DFT results

r²SCAN gives a free-standing 2D crystal of MnPdTe2 (space group R3m) (3 layers) (remark: doubtful) a work function Φ of 4.98 eV. SCAN+rVV10 predicts that Al2As2GaIn3P4 (space group Cm) (remark: doubtful: it includes the strain energy of another functional's geometry) has a mixing energy relative to In3GaAl2As6 and In3GaAl2P6 in the Cm structure of 0.427 meV atom⁻¹. HSE06 gives Cd4HgS2Se3 (space group Cm) a calculated electronic band gap of 1.15 eV. HSE06 gives a (110)-oriented surface of CuTaZn2 (space group P4mm) (7.9 Å film) a work function Φ of 4.29 eV. HSE06 gives a (110)-oriented surface of CN3Zr4 (space group P4/mmm) (11.5 Å film) a DOS within ~0.2 eV of E_F of 0.299 states/eV per atom. PET-OMAD-S (machine-learned potential) gives YInSe2 (space group R-3m) a G_VRH of 22.67 GPa, a Young's modulus (Voigt–Reuss–Hill average) of 57.13 GPa, a Hill-averaged Poisson ratio of 0.260, a longitudinal sound speed in the polycrystalline material of 3.561 km/s, a transverse acoustic velocity v_T in polycrystalline form of 2.028 km/s and a Debye temperature (elastic) of 223.1 K. PBEsol predicts that the (001) surface of ZrPtSi2 (space group Cmcm) (7.8 Å film) has a work function Φ of 4.51 eV. r²SCAN predicts that a (110)-oriented surface of In5Sc4Ti (space group P4/mmm) (4.4 Å film) has a DOS within ~0.2 eV of E_F of 0.521 states/eV per atom, a DOS spin polarization near E_F of 21.88 % and a maximum local spin moment of 1.141 μB. PBEsol+D3 gives the (010) surface of Ca2SnSe4 (space group Pbam) (11.7 Å film) an ionization potential of 5.10 eV. r²SCAN gives Zr4C2AsSe (space group P-6m2) a cell volume per atom of 16.5 Å³ per atom. In experiments on WMoS4 (alloy, P63/mmc), the band gap is 1.4 eV (photoluminescence at ambient conditions). GFN1-xTB (tight binding) gives WMoS4 (space group Cm) (remark: doubtful: it relaxed to a cell whose proportions differ from the given one's by over 8%) a calculated largest eigenvalue gap in the neighborhood of the Fermi level of 1.429 eV and a calculated energy gap between occupied and unoccupied states of 1.429 eV. HSE06 predicts that Ag2SbSeTe2 (space group Cm) has a DOS within ~0.4 eV of E_F of 0.530 states/eV per atom. PET-OMat-S (machine-learned potential) gives the neutral point defect V(Ti) (site 1 of 3) in MgNi6Ti5 (space group C2/m) (24-atom cell, from the pure elements) a defect formation enthalpy ΔH_f of 0.92 eV. HSEsol gives Ga4In3P7 (space group R3m) a calculated largest eigenvalue gap in the neighborhood of the Fermi level of 1.511 eV and a calculated energy gap between occupied and unoccupied states of 1.511 eV. MACE-MPA-0 (machine-learned potential) gives the neutral point defect Co(Ga) (site 2 of 3) in CoGa3Y4 (space group Pmm2) (32-atom cell, from the pure elements) a defect formation enthalpy ΔH_f of 1.17 eV. optB88-vdW gives a (110)-oriented surface of Ag2Ba4Pt (space group C2/m) (4.5 Å film) a DOS within ~0.2 eV of E_F of 0.813 states/eV per atom.